Simulation summary

InTaS2Se2 in Pm, +0.5% biaxial strain in the (100) plane by PBE+D3(BJ) → strain-induced change in total energy 0.295 meV atom⁻¹, mean biaxial stress (tension positive) 0.463 GPa
CdPbTe₂ in P6̄m2, P = 3 GPa by rev-vdW-DF2 → (V − V_0)/V_0 -11.60 %
4H-SiC in P6₃mc, initial space group P63mc, form 2 by GGA-PBEsol → energy difference ΔE with respect to the Imm2 phase -659.1 meV atom⁻¹
CaF₂ in P4₂/mnm, +2.4% biaxial strain parallel to (001) by GGA-PBE (remark: without LO-TO splitting) → highest phonon wavenumber at q = 0 (without LO–TO splitting) 391 1/cm; vs experimental value: unstrained CaF2 (fluorite, Fm-3m): highest zone-centre phonon 320 cm⁻¹ (Raman spectroscopy)
RuO₂ in P4₂/mnm by r²SCAN → lowest Γ-point phonon frequency excluding acoustic modes (imaginary reported as negative) 181.0 1/cm
HfNb3N4 in Pm-3m by WC → electronic DOS in a window of about ±0.2 eV centered on the Fermi energy 0.462 states/eV per atom
NaPS₃ in C2/m by GGA-PBE → effective mass of electrons 1.68 m₀
CsCl-type CuTi, initialized in the P4/mmm phase by AM05 (remark: doubtful: the cells may be in different spin or electronic states, so their differences needn't come from the stated change) → magnetization M 0.41 μ_B/atom
pyrochlore TaAgO₃, -1.2% biaxial strain parallel to (110) by r²SCAN → ρ 8.029 g/cm^3, mean NN distance 2.091 Å, minimum first-shell coordination distance d_min of O 1.958 Å, longest O bond length in the first coordination shell 1.993 Å, ε_⊥ (normal to the (110) plane) 0.994 %; vs experimental value: unstrained TaAgO3 (perovskite type): density 9.244 g/cm³ (X-ray cell volume)
α-GeTe by GGA-PBE → formation enthalpy -0.10 eV/atom; vs experimental value: formation enthalpy -33.5 kJ/mol
omeiite (OsAs₂) in Pnnm by PBEsol0 → calculated energy band gap 1.97 eV; vs experimental value: band gap 0.9 eV (C18)
PbSi₃ in R3m by GGA-PBEsol → lowest Γ-point phonon frequency excluding acoustic modes (imaginary reported as negative) 58.87 1/cm
SnGe₁₁ in P3m1 by GGA-PBE → cell volume per atom 24.9 Å³/atom
Zr₄CN₃ in R3̄m, -1.2% biaxial strain parallel to (0001) by GGA-PBEsol → ε_⊥ (normal to the (0001) plane) 0.906 %
Co₃TaLi₄O₈ in R3̄m by r²SCANh → calculated energy band gap 0.35 eV
hcp Ti, +1.6% biaxial strain parallel to (0001) by MEAM (force field) → cell volume per atom 17.9 Å³/atom; vs experimental value: unstrained Ti (P63/mmc): volume 17.66 Å³/atom (diffraction)